Task: estimate the r2SCAN meta-GGA result for Sc5Mo2 (#12).
Answer: magnetic moment per atom 0.00 Bohr magnetons per atom

Q: What does r2SCAN meta-GGA give for BaSe3 (barium triselenide) (#113)?
A: The formation energy per atom is -1.24 eV per atom.

Q: What does r2SCAN meta-GGA give for Mn3Ni5 (#65)?
A: The magnetic moment per atom is 0.74 Bohr magnetons per atom.

Task: estimate the HSE06 hybrid DFT result for spinel zinc cobaltite.
Answer: computed smallest direct gap 4.05 eV
Experiment gives ZnCo2O4 (Fd-3m) an optical gap of 2.26 eV (film, optical transmission).

Task: estimate the HSE06 hybrid DFT result for Mg(OH)F (magnesium hydroxyfluoride) (#62).
Answer: magnetic moment per atom 0.00 Bohr magnetons per atom

Task: estimate the r2SCAN+rVV10 result for Ge2TeSe (#6).
Answer: magnetic moment per atom 0.00 Bohr magnetons per atom

Q: What does r2SCAN+rVV10 give for KTlCl4 (#88)?
A: The magnetic moment per atom is 0.00 Bohr magnetons per atom.

Task: estimate the r2SCAN meta-GGA result for RbTbSe2 (#166).
Answer: calculated density 5.42 g/cm³ and energy above the lowest-energy combination of other phases -188 meV/atom

Task: estimate the r2SCAN meta-GGA result for the (100) surface of IrGeAs (Pmn21).
Answer: surface energy 1.46 J/m2

Q: What does r2SCAN meta-GGA give for Mg3N2 (Ia-3)?
A: The compression modulus is 119 GPa.

Task: estimate the r2SCAN meta-GGA result for Cu2SnSe2S (#9) (temperature: 300).
Answer: τ_4ph⁻¹/τ_tot⁻¹ for heat-carrying modes (r2SCAN-BTE, T = 300 K) 17.7 % and Λ at κ_cum/κL = 0.5 (r2SCAN phonon BTE, 300 K) 247.4 nm

Q: What does r2SCAN+U give for NiIrO4 (#65)?
A: The magnetic moment per atom is 0.00 Bohr magnetons per atom.

Task: estimate the r2SCAN+U result for Sr3MnTi2O9 (P-3m1).
Answer: largest site-resolved magnetic moment 2.55 μB, magnetization 0.00 T and energy of the lowest non-ferromagnetic order relative to the ferromagnetic state -10 meV per magnetic atom

Q: What does an independent-particle absorption spectrum (r2SCAN+U, shifted to HSE06's gap) give for LiMnTiO4 (#74) (gap: HSE06, wavelength: 589, thickness: 50)?
A: The computed energy of the absorption threshold above the fundamental gap is 0.11 eV, the RI at 589 nm is 2.22 and the refractive-index anisotropy at 589 nm is 0.255.

Q: What does phonons alone in r2SCAN, at 300 K give for Ca2LaSi4 (#71)?
A: The electronic mean free path ℓ at T = 300 K from r²SCAN, with any spin–orbit coupling correction included is 6.1 nm and the phonon contribution to the electrical resistivity at 300 K is 39.93 μΩ·cm.

Task: estimate the r2SCAN meta-GGA result for MgZr3Co8 (#160).
Answer: mean atomic volume 13.7 Å^3/atom